PBEsol predicts that LaTiSc2O6 in P-3m1 has a net moment of 0.10 μB/atom.

r2SCAN gives Cs2SnI6 in Fm-3m a lowest optical phonon at the zone centre (negative if imaginary) of 12.06 cm⁻¹.

LDA gives ZrCl3 in P6_3/mcm (uniaxially strained by +1.5% along [1-100], zero transverse strain) (remark: doubtful) a density of states within about 0.2 eV of the Fermi level of 0.376 states/eV per atom.

r2SCAN+D3(BJ) predicts that ordered WSe0.75Te1.25 in Pm has a lattice constant a of 6.128 Å, a lattice constant b of 3.425 Å, a lattice constant c of 13.79 Å, a density of 9.238 g/cm³, a mean distance to the nearest neighbour of 2.652 Å and a β of the conventional cell of 91.08 °.

r2SCAN predicts that oldhamite (CaS) (external pressure of 0.5 GPa) has a volume of 23.0 Å³/atom. In the lab, CaS (Fm-3m) at ambient pressure shows a volume of 23.03 Å³/atom (diffraction).

PBE predicts that SrPbSn2O6 in I-42m (uniaxially strained by +2% along [001], zero transverse strain) (remark: doubtful) has an energy relative to the unstrained cell of 3.755 meV/atom.

WC gives Cu3Co3Ni4 in P4mm a density of states within about 0.2 eV of the Fermi level of 1.000 states/eV per atom, a spin polarisation near the Fermi level of -54.93 % and a largest spin moment on one atom of 1.731 μB.

r2SCAN predicts that GeSc2Se2Te2 in I-4m2 has an energy of formation of -1.12 eV/atom.

PBE gives ordered Mg0.6Zn0.4O in R-3m a calculated band gap of 2.26 eV.

LDA gives Mg5In in P-62m (+1.5% uniaxial strain parallel to [0001]) a density of states within about 0.2 eV of the Fermi level of 0.434 states/eV per atom, an energy relative to the unstrained cell of 0.785 meV/atom and a uniaxial stress, positive in tension of 0.569 GPa.

rSCAN gives TaNb2N3 in R32 a calculated band gap of 0.00 eV.

PBE gives ScCo3B2 in P6/mmm a density of states within about 0.2 eV of the Fermi level of 0.555 states/eV per atom.

PBE gives Nb3RuCN2 in I4mm (external pressure of 6 GPa) a density of states within about 0.2 eV of the Fermi level of 0.572 states/eV per atom.

GLLB-SC gives GeC in R-3m (external pressure of 3 GPa) a mean electron mass of 0.34 m_e.

AM05 predicts that B2Te5 in I4/m has a hole mass (harmonic mean over directions) of 0.313 m_e.

PET-OMat-S (machine-learned potential) gives CoCu2Al in Immm (ε_biax = +0.75% in the (001) plane) a volume of 12.0 Å³/atom.

PBEsol predicts that ordered PtPdGe0.5Si1.5 in Pm has a volume of 15.1 Å³/atom.

HSE06@PBE gives WMo3Se8 in Pmm2 (-3.6% biaxial strain in the (010) plane) a calculated band gap of 1.33 eV.

LDA predicts that Hg3S2Se in P-3m1 has a lowest optical phonon at the zone centre (negative if imaginary) of -84.03 cm⁻¹.

HSE06 predicts that β-Ge3N4 in P6_3/m (initial space group P63/m) has a calculated smallest direct gap of 3.368 eV.

vdW-DF-cx predicts that ordered In1.5Al0.5PBi in R3m (remark: doubtful: it includes the strain energy of another functional's geometry) has an energy of formation of 0.01 eV/atom.

LDA predicts that CaGa2Sb2 in R-3m has a density of states within about 0.2 eV of the Fermi level of 0.078 states/eV per atom.

r2SCAN gives Ti2CSi in Pmmn (external pressure of 3 GPa) a lattice constant a of 2.982 Å, a lattice constant b of 4.805 Å, a lattice constant c of 7.248 Å, a density of 4.344 g/cm³, a mean distance to the nearest neighbour of 2.176 Å and a mean distance from the Ti site to its first shell of neighbours of 2.293 Å.

HSE06@PBE gives SnWO5 in Pm a calculated band gap of 2.11 eV.